- ScCdAlO4 in R3m: DFT (PBEsol) shear modulus (Hill average) 35.78 GPa, Young's modulus (Hill average) 100.2 GPa, elastic constant C11 231.5 GPa, elastic constant C12 119.3 GPa, elastic constant C13 131.3 GPa
- In4Ga3P3As4 in R3m, -1.5% uniaxial strain along [0001]: DFT (r2SCAN) lattice constant a 4.137 Å, lattice constant c 69.89 Å, density 5.103 g/cm³, mean distance to the nearest neighbour 2.471 Å, shortest distance from As to its first shell of neighbours 2.426 Å, longest distance from As to its first shell of neighbours 2.623 Å
- LaNa₂AgI₆ in #146: DD-RSH-CAM theoretical smallest direct gap 4.783 eV
- AlYF₆ in #225: MS-B86bl formation energy -3.72 eV per atom
- Al₄Fe₅Si in #123, +1.5% biaxial strain parallel to (110): TM magnetic moment 0.26 μB per atom
- SiC in #136, -0.8% biaxial strain parallel to (001): SCAN volume 10.6 Å³ per atom; vs experiment: unstrained SiC (R3m): volume = 10.33 Å³/atom (diffraction)
- CdHg2ZnTe2S2 in Amm2: hybrid DFT (HSE06) volume 28.8 Å³ per atom
- TaZrTiSe₆ in #156, -0.75% biaxial strain parallel to (0001): rVV10 lowest optical phonon at the zone centre (negative if imaginary) 21.34 cm⁻¹
- Sn₃Pb₇ in #12: DFT (PBEsol) lattice constant a 17.41 Å, lattice constant b 4.945 Å, lattice constant c 6.892 Å, density 10.34 g/cm³, mean distance to the nearest neighbour 3.385 Å, β of the conventional cell 102.0 °
- Al₂AsSb in #156, +1% biaxial strain parallel to (0001): PBEsol+D3 theoretical band gap 0.26 eV
- B₂PAs in #122, uniaxially strained by -4.5% along [110], zero transverse strain: PET-MAD-S 1.6 (machine-learned potential) energy relative to the unstrained cell 30.09 meV/atom, uniaxial stress, positive in tension -17.76 GPa
- Ti4ZrV3Ge4 in I-42m: PET-MAD-S 1.6 (machine-learned potential) formation energy -0.57 eV per atom
- In₂LuLa₅N₂ in #139: HISS (remark: without LO-TO splitting) highest zone-center phonon 409 cm⁻¹
- PtTiGe in #186: r2SCAN+rVV10 volume 16.2 Å³ per atom
- Zn₂MgSSe₂ in #119, +2% biaxial strain parallel to (100): PET-OMAD-S (machine-learned potential) energy relative to the unstrained cell 6.132 meV/atom, mean in-plane stress, positive in tension 2.159 GPa
- Al₄Se₃S₃ in #8, uniaxially strained by +1% along [001], zero transverse strain: PET-OMAD-S+D3(BJ) (machine-learned potential) lowest optical phonon at the zone centre (negative if imaginary) 45.62 cm⁻¹
- SnSeTe in #12: rev-vdW-DF2 density of states within about 0.2 eV of the Fermi level 0.438 states/eV per atom
- Ge₃La₂S₆ in #160: vdW-DF2 (remark: doubtful: it includes the strain energy of another functional's geometry) formation energy -1.13 eV per atom
- SnZnZrCd in #47: PET-MAD-S 1.6 (machine-learned potential) bulk modulus 87 GPa
- Al₂PtMo in #123: DFT (PBEsol) (remark: without LO-TO splitting) highest zone-center phonon 364 cm⁻¹
- ScLiK₂Br₆ in #87: DFT (r2SCAN) (remark: doubtful) electron effective mass 2.87 electron masses
- In₄Cu₂Ni in #166: DFT (PBEsol) density of states within about 0.2 eV of the Fermi level 0.428 states/eV per atom, shear modulus (Hill average) 24.22 GPa, Young's modulus (Hill average) 66.21 GPa, elastic constant C11 107.8 GPa, elastic constant C12 71.53 GPa, elastic constant C13 69.16 GPa
- Zn₃MgHg₂S₆ in #8: DFT (PBEsol) electron effective mass 0.12 electron masses
- ZnCdMg₄O₆ in #6: DFT (PBEsol) static dielectric constant 5.9